1. CaNb2O6 in R3: RPBE (remark: doubtful: it includes the strain energy of another functional's geometry) ΔHf -2.6 eV/atom [experiment: CaNb2O6 (Pbcn): formation enthalpy = -2664 kJ/mol (powder, 298.15 K)]
2. orthorhombic AsGa6P5 in Pmm2, under biaxial strain of -0.8% in the (100) plane: PBE calculated smallest valence-to-conduction band gap at the same k-point 1.387 eV
3. PbZnS2 in P3m1: r²SCAN effective mass of electrons 0.45 mₑ
4. CdZnSSe in P3m1, on the lattice of HgZnSSe: mBJ calculated smallest valence-to-conduction band gap at the same k-point 2.055 eV [experiment: Cd0.5Zn0.5S0.5Se0.5 (wurtzite, P63mc): band gap = 2.43 eV (film, 300 K, optical transmission)]